* F3Sb in Fm-3m: GW (G0W0 from PBE) computed VBM–CBM gap 4.75 eV [observed: F3Sb (Ama2): optical gap = 4.3 eV (UV-vis-NIR absorption edge)]
* CoGa4Th in Cmcm, uniaxially strained by -4.5% along [001]: r²SCAN volume per atom 17.4 Å³/atom
* Mg4H7F in Amm2, -1.5% uniaxial strain along [010]: PBEsol static k value 9.6
* O3W in P1, (001) plane strained biaxially by -2.25%, remaining dimensions unchanged: BLYP (remark: doubtful) hole effective mass (harmonic mean over directions) 3.457 m_0
* simple cubic Ge: LDA N(E) within ~0.4 eV of EF 0.451 states/eV per atom, highest Gamma-point phonon wavenumber of the calculated cell 137.3 cm^-1
* S6Sn2Ti in P-3m1, ε_biax = -1.2% in the (0001) plane: LDA hole effective mass (harmonic mean over directions) 0.891 m_0
* Nb4SSe7 in P3m1, -3% biaxial strain in the (0001) plane, other dimensions held: rev-vdW-DF2 computed VBM–CBM gap 0.00 eV
* HfNF in F-43m: PBEsol VRH shear modulus G 83.56 GPa, VRH-averaged elastic modulus E 223.1 GPa, stiffness matrix element C11 465.6 GPa, stiffness matrix element C12 104.4 GPa, stiffness matrix element C44 46.96 GPa
* SnCdSSe in R3m, on the lattice of SnGeSSe: PET-OMAD-S (machine-learned potential) (remark: without LO-TO splitting) highest-frequency Γ mode without LO–TO splitting 198 cm^-1
* CoSn4Th in Cmcm: r²SCAN N(E) within ~0.4 eV of EF 0.591 states/eV per atom
* SiO2 in P3121, at 9 GPa: PBE H − H_rutile 44.55 meV per atom
* ordered Cs0.25K0.75Cl in R-3m, uniaxially strained by -1.6% along [11-20]: PBE computed VBM–CBM gap 4.93 eV
* ordered In0.25Ga0.25Al0.5P in P3m1, (0001) plane strained biaxially by +3%, remaining dimensions unchanged: PBEsol (remark: without LO-TO splitting) highest-frequency Γ mode without LO–TO splitting 417 cm^-1
* BiGaPt2 in Pmmn: PBEsol N(E) within ~0.2 eV of EF 0.403 states/eV per atom
* GdWFe11 in Imm2: PBE+U max. atomic spin moment ms 7.050 Bohr magnetons
* BiO14Sb3Zr4 in R-3m: PW91 (remark: doubtful: it includes the strain energy of another functional's geometry) formation energy from the elements -2.33 eV/atom
* MoS4Zr in P-6m2: rev-vdW-DF2 (remark: doubtful) N(E) within ~0.2 eV of EF 0.168 states/eV per atom
* GaAlP2 in P3m1: GFN1-xTB (tight binding) volume per atom 21.9 Å³/atom
* AlO7ScSi2 in C2: r²SCAN computed VBM–CBM gap 5.18 eV
* Ga2AlP3 in Imm2: PET-OMat-S+D3(BJ) (machine-learned potential) volume per atom 20.2 Å³/atom
* FFeO3S in P2_1/c: PBE+U max. atomic spin moment ms 4.340 Bohr magnetons
* La2O2Se in P-3m1, uniaxially strained by -1% along [0001]: HSE06@PBE computed direct band gap 4.061 eV
* ordered Ge0.75Si0.25 in R3m, ε_biax = -1.5% in the (0001) plane: PET-OMat-S (machine-learned potential) strain energy Es 5.236 meV per atom, mean in-plane stress (negative in compression) -2.525 GPa
* α-Li3N, ε_biax = -0.5% in the (0001) plane: PBEsol volume per atom 10.8 Å³/atom [observed: unstrained Li3N (P6/mmm): volume = 11.36 Å³/atom (diffraction)]